With r2SCAN+rVV10, we obtain for stibnite-type BiSbSe3 a formation energy from the elements of -0.36 eV atom⁻¹.
With r2SCAN+U, we obtain for NaFeF3 (Pnma) a maximum on-site magnetic moment of 3.44 μB, a magnetization of 0.00 T and an E(lowest non-FM order) − E(FM) of -26 meV per magnetic atom. Measurements on it find an ordered moment of 4.25 μB (for Fe, at 2 K, by neutron diffraction, on a powder).
With G0W0 with spin-orbit coupling, we obtain for BaCaGe (Pnma) a calculated band gap of 0.73 eV.
Calculations on Fe13Ge2 (P-1) with DFT (r2SCAN) yield a Wulff shape elongation of 1.025, a degree of flatness of the equilibrium particle shape of 1.06, a percentage area of the main crystallographic form in the equilibrium habit of 14 %, an area-weighted mean surface energy from the Wulff construction of 2.18 J/m2, an energy of formation of a 5 nm nanocrystal of 0.159 eV atom⁻¹ and a Wadell sphericity of the Wulff polyhedron of 0.96.